DFT-PBEsol run on HfZr₃O₈ (Pmm2, orthorhombic), -3% biaxial strain in the (001) plane, other dimensions held finished: mh* (harmonic average over directions) = 1.032 m₀, strain-induced change in total energy = 41.52 meV atom⁻¹, average of the two in-plane principal stresses (tension taken as positive) = -20.92 GPa
DFT-PBEsol run on SnGeHf₂O₆, two-dimensional structure, +1.5% biaxial strain in its plane (remark: doubtful) finished: electron affinity = 2.78 eV
PBEsol0 run on SnSiC₂ (P3m1, trigonal), -0.75% biaxial strain in the (0001) plane finished: calculated VBM–CBM gap = 3.30 eV
r2SCAN+SOC run on CdHgO₂ (P4/mmm, tetragonal), +0.75% uniaxial strain along [100] finished: mean density of states in a window of roughly ±0.2 eV centred on EF = 0.142 states/eV per atom
rSCAN run on IrMoO₅ (Amm2, orthorhombic), +2.4% biaxial strain in the (001) plane, other dimensions held finished: mean density of states in a window of roughly ±0.2 eV centred on EF = 0.278 states/eV per atom
SCAN run on 3C-SiC (F-43m), -0.5% uniaxial strain along [001] finished: calculated VBM–CBM gap = 1.64 eV [measured: unstrained SiC (3C, F-43m): band gap 2.39 eV]
PW91 run on NiCu (Pmmn, orthorhombic), +1.5% biaxial strain in the (001) plane finished: mean density of states in a window of roughly ±0.2 eV centred on EF = 0.958 states/eV per atom, ⟨vF⟩ = 2.339 10⁵ m/s
DFT-PBEsol run on Co2Ni3Si10 (R-3m) finished: V/N = 12.7 Å³/atom
DFT-r2SCAN run on Re3B (Cmcm), at 6 GPa finished: V/N = 12.2 Å³/atom [measured: Re3B (Cmcm) at ambient pressure: volume 12.21 Å³/atom (diffraction)]
PET-MAD-S 1.6 (machine-learned potential) run on SnCdSeTe (Pm, monoclinic) (remark: doubtful: it includes the strain energy of another functional's geometry) finished: E_form = -0.42 eV/atom
MS2 run on TiCr₄C₅ (R3̄m, rhombohedral) (remark: doubtful: it includes the strain energy of another functional's geometry) finished: E_form = 0.01 eV/atom
DFT-PBEsol run on BaFe₂PAs (I4mm, tetragonal), +3% biaxial strain in the (110) plane, other dimensions held finished: calculated VBM–CBM gap = 0.00 eV